formula & space group & case & method & remark & result & measured \\
\hline
Ca5Mn4O9 & Cm & - & PBE+U & - & a-axis lattice constant 17.11 angstrom; unit-cell edge length b 3.325 angstrom; lattice parameter c 9.884 angstrom; β angle of the conventional unit cell 124.9 ° & - \\
GeZrO4 & P-4m2 & on the lattice of HfZrO4 & GW (G0W0@PBE) & - & calculated energy gap 0.82 eV & - \\
VSSe & - & two-dimensional structure & PBE & - & near-E$_{F}$ spin polarization -8.84 %; maximum local spin moment 0.794 μ_B & - \\
Ru & Fm-3m & - & LDA & - & C44 273.3 GPa; Poisson's ratio (Voigt–Reuss–Hill average) 0.256; aggregate compressional wave velocity V$_{P}$ 7.032 km/s; transverse elastic wave velocity in the polycrystal 4.028 km/s; Θ$_{D}$ (elastic) 565.4 K & Ru (P63/mmc): longitudinal speed of sound 6530 m/s, Debye temperature 600 K (0 K); Ru (hcp, P63/mmc): Poisson's ratio 0.25, transverse speed of sound 3740 m/s, or 3.74 km/s \\
wurtzite AlAs & P63mc & - & GFN1-xTB (tight binding) & - & G$_{H}$ 27.41 GPa; VRH-averaged elastic modulus E 72.37 GPa; C11 105.9 GPa; C12 54.04 GPa; C13 37.39 GPa; C33 134.1 GPa & AlAs (F-43m): shear modulus 44 GPa, Young's modulus 116 GPa \\
tetragonal LaOF & P4/nmm & - & HSE06@PBE & - & calculated energy gap 6.98 eV & - \\
LaYGeI2 & - & sheet, -0.75% biaxial strain in its plane & r²SCAN & - & effective mass of electrons 0.28 m_0 & - \\
Ba-Lu-Ti compound BaLu$_{2}$Ti & P$\bar{6}$m2 & - & PBE & doubtful: it includes the strain energy of another functional's geometry & formation enthalpy 0.36 eV/atom & - \\
Ni7Al2Ge2 & P-6m2 & - & PBEsol & - & density of states within about 0.4 eV of the Fermi energy 0.518 states/eV per atom & - \\
gallium aluminum antimonide GaAlSb$_{2}$ & P$\bar{4}$m2 & +3% uniaxial strain along [110], other dimensions held & PBE & - & energy relative to the unstrained structure 6.165 meV/atom; uniaxial stress (+ tensile, − compressive) 2.162 GPa & - \\
hafnium tungsten molybdenum nitride HfW$_{2}$MoN$_{4}$ & P$\bar{3}$m1 & +2.4% biaxial strain in the (11-20) plane, other dimensions held & r²SCAN & - & calculated energy gap 0.00 eV & - \\
niobium pentachloride & P2$_{1}$/c & - & rev-vdW-DF2 & doubtful: it includes the strain energy of another functional's geometry & relative energy E$_{rel}$ (reference: I4/m structure) -47.00 meV/atom & - \\
hexagonal zinc telluride & P6$_{3}$mc & - & optB88-vdW & - & C33 87.46 GPa; C44 17.65 GPa; Poisson's ratio (Voigt–Reuss–Hill average) 0.291; aggregate compressional wave velocity V$_{P}$ 3.680 km/s; transverse elastic wave velocity in the polycrystal 1.999 km/s; Θ$_{D}$ (elastic) 213.8 K & ZnTe (F-43m): Poisson's ratio 0.3, longitudinal speed of sound 3.8 km/s (298 K), Debye temperature 230 K (calorimetric, low-temperature heat capacity) \\
tungsten palladium silicide WPdSi & Cm & - & r²SCAN & - & calculated energy gap 0.00 eV & - \\
Ge7Si & P3m1 & - & LDA & - & min. optical phonon freq. at Γ (imag. as negative) 49.86 cm^-1 & - \\
Ag & Fm-3m & - & MACE-MPA-0 (machine-learned potential) & - & G$_{H}$ 26.23 GPa; VRH-averaged elastic modulus E 71.14 GPa; C11 100.3 GPa; C12 73.50 GPa; C44 40.98 GPa; Poisson's ratio (Voigt–Reuss–Hill average) 0.356 & shear modulus 29 GPa (fcc), Young's modulus 79 GPa (fcc), C11 123 GPa, C12 89.7 GPa (fcc, single crystal, 298 K), C44 46 GPa (cubic, single crystal, 298 K), Poisson's ratio 0.37 (polycrystal, 295 K) \\
cubic BaCl2 & Fm-3m & +0.75% uniaxial strain along [001] & r²SCAN & - & calculated energy gap 5.97 eV & - \\
hexagonal dinickel phosphide & - & -3.6% uniaxial strain along [0001] & MACE-MPA-0 (machine-learned potential) & - & V/N 11.0 Å3/atom & unstrained Ni2P (P-62m): volume 11.17 Å³/atom (diffraction) \\
Au$_{4}$GeSiSb$_{4}$ & Amm2 & - & LDA & - & density of states within about 0.2 eV of the Fermi energy 0.374 states/eV per atom & - \\
B2 ZrRu & Pm-3m & - & RPBE & - & density of states within about 0.2 eV of the Fermi energy 0.322 states/eV per atom; average Fermi velocity 6.390 10⁵ m/s & - \\
HfTi2SiO8 & Pmmm & - & SevenNet-l3i5 (machine-learned potential) & - & formation enthalpy -2.92 eV/atom & - \\
Ca$_{2}$CuO$_{2}$Br$_{2}$ & - & two-dimensional structure, +2.4% biaxial strain in its plane & PBEsol & - & min. optical phonon freq. at Γ (imag. as negative) 51.73 cm^-1 & - \\
tantalum niobium carbide TaNbC$_{2}$ & P$\bar{3}$m1 & on the lattice of TaMoC2 & PBEsol & - & density of states within about 0.2 eV of the Fermi energy 0.681 states/eV per atom; average Fermi velocity 3.683 10⁵ m/s & - \\
strontium zirconium hafnium oxide Sr$_{2}$ZrHfO$_{6}$ & Amm2 & started as Amm2 & HSE06@PBE & - & calculated min. direct gap 5.802 eV & - \\